First-principles data

Task: estimate the HSE result for SiO₂ (silica) (#14) ((100) biaxial strain, ε_∥ = +1.5%, ε_⊥ = 0).
Answer: computed E_g (direct) 7.426 eV
In experiments on unstrained SiO2 (P42/mnm), the optical gap is 8.75 eV (single crystal, 290 K, optical absorption threshold).

Q: What does PBEsol+D3 give for Ga₂SnTe (#122) (remark: doubtful: the gap is so narrow that the bands may be crossed or inverted)?
A: The computed E_g (direct) is 0.085 eV.

Task: estimate the r²SCAN result for InGa₅P₅As (#156).
Answer: computed E_g (direct) 1.306 eV

Task: estimate the HISS result for Si₇Ge₉ (#156) ([0001] axis strained uniaxially by +1.6%).
Answer: computed E_g (direct) 1.424 eV, strain energy 3.489 meV atom⁻¹ and σ (uniaxial, tension positive) 3.265 GPa